Simulation summary

| Compound | Symmetry | Theory | Volume [Å³/atom] | expt. |
|---|---|---|---|---|
| Ta2ON2 | Cmcm | DFT (r2SCAN) | 12 | - |
| FeSrSi2O6 | C2221 | r2SCAN+U | 14 | - |
| Al8Fe3Mn | P4/mmm | DFT (r2SCAN) | 13 | - |
| SnSF2 | P3121 | r2SCAN+rVV10 | 17 | - |
| Zn2N | P-3 | DFT (r2SCAN) | 12 | - |
| HgCs2O2 | I4/mmm | DFT (r2SCAN) | 28 | volume 27.46 Å³/atom (diffraction) |
| CTeO5 | C2/m | r2SCAN+rVV10 | 13 | - |
| MoV2S6 | C2/m | r2SCAN+rVV10 | 17 | - |